DFT results

| Formula | Space group | System | measured | Theory | Remark | Volume per atom [Å3/atom] |
|---|---|---|---|---|---|---|
| tetragonal LaRu2Si2N | I4/mmm, no. 139 | -1.5% uniaxial deformation along [110] | - | PET-OMat-S (machine-learned potential) | - | 16 |
| monoclinic Au2Ge2BiSb | Pm, no. 6 | -0.5% uniaxial deformation along [001] | - | HSEsol | doubtful: it relaxed to a cell whose proportions differ from the given one's by over 8% | 22 |
| AuLi4 | I4/mmm | - | - | PET-MAD-S 1.6 (machine-learned potential) | - | 17 |
| trigonal InAl3P3Sb | P3m1, no. 156 | - | - | SevenNet-0 (machine-learned potential) | - | 24 |
| trigonal NaMgCuF6 | P312, no. 149 | - | - | r²SCAN | - | 12 |
| rhombohedral BaCrF6 | R-3m, no. 166 | - | volume = 13.83 Å³/atom (diffraction) | r²SCAN | - | 14 |
| tetragonal Mg2SeTe | I-42d, no. 122 | (001) plane strained biaxially by -2.4% | - | r²SCAN | - | 29 |
| cubic Ca3GaO | Pm-3m, no. 221 | (001) plane strained biaxially by -1.6% | - | HSEsol | doubtful: the k-mesh, or the interpolation on it, may be too coarse | 21 |
| monoclinic BeCdHgZnS4 | Pm, no. 6 | - | - | PBEsol | - | 20 |
| monoclinic GaAl6Sb3As4 | C2/m, no. 12 | - | - | LDA | - | 20 |
| tetragonal BeHgGe2P4 | I-4, no. 82 | - | - | MS0 | - | 20 |
| Sr2CaSb2 | Cmc21 | - | - | PET-OMat-S (machine-learned potential) | - | 38 |
| orthorhombic CsKCu2Cd2S4 | Cmm2, no. 35 | - | - | PET-OMAD-S (machine-learned potential) | - | 25 |
| monoclinic Ag2HgSiSe3Te | Cm, no. 8 | - | - | r²SCAN | - | 27 |
| K2ScO6Cl | Fm-3m | - | - | MACE-MPA-0 (machine-learned potential) | - | 12 |
| C40 TaGe2 | P6_422, no. 181 | - | volume = 15.79 Å³/atom (diffraction) | OFR2 | - | 16 |